{"formula": "Cr1 F4 Sr1", "sg": "I4/mcm", "case": "(101)-layered antiferromagnetic order", "xc": "LAK", "largest local magnetic moment (spin contribution) [μ_B]": 3.703}
{"formula": "Ni1 Pd1 Pt2 Zr4", "sg": "P1", "xc": "r2SCAN+rVV10", "DOS within ~0.4 eV of EF [states/eV per atom]": 0.745}
{"formula": "Ga1 N4 Sc2 Y1", "sg": "P1", "case": "Cm-ordered, unlike-pair fraction 46%", "xc": "MACE-MPA-0 (machine-learned potential)", "average volume per atom [Å^3/atom]": 12.1}
{"formula": "Ca2 Ge4 S3 Se3", "sg": "P2/m", "xc": "LDA", "average volume per atom [Å^3/atom]": 21.3}
{"formula": "Pd1 Si1 Te1", "sg": "Pca2_1", "xc": "SOGGA", "remark": "without LO-TO splitting", "highest phonon wavenumber at q = 0 (without LO–TO splitting) [cm⁻¹]": 348}
{"formula": "C8H10N2O3", "sg": "Cc", "case": "pressurized to 8 GPa", "experiment": "C8H10N2O3 (Cc): a = 14.15, b = 9.285, c = 8.108 Å (single crystal, 223 K, single-crystal X-ray diffraction, on the paper's own axes)", "xc": "r2SCAN+D3(BJ)", "length of lattice vector a [angstrom]": 13.02, "b [angstrom]": 7.699, "length of lattice vector c [angstrom]": 6.992, "density ρ [g/cm³]": 1.875, "average nearest-neighbour interatomic distance [angstrom]": 1.130, "distance from nitrogen to the closest atom in its first coordination shell [angstrom]": 1.025}
{"formula": "Cr4 Mg1", "sg": "I4/m", "xc": "PET-OMat-S (machine-learned potential)", "single-crystal elastic constant C44 [GPa]": 26.68, "VRH Poisson's ratio": 0.365, "longitudinal acoustic velocity (polycrystalline average) [km/s]": 5.850, "transverse acoustic velocity vT in polycrystalline form [km/s]": 2.698, "elastic-constant Debye temperature TD [K]": 388.1}
{"formula": "ZrCoNi6", "sg": "P4/mmm", "xc": "HSE06", "net magnetization [μB/atom]": 0.53}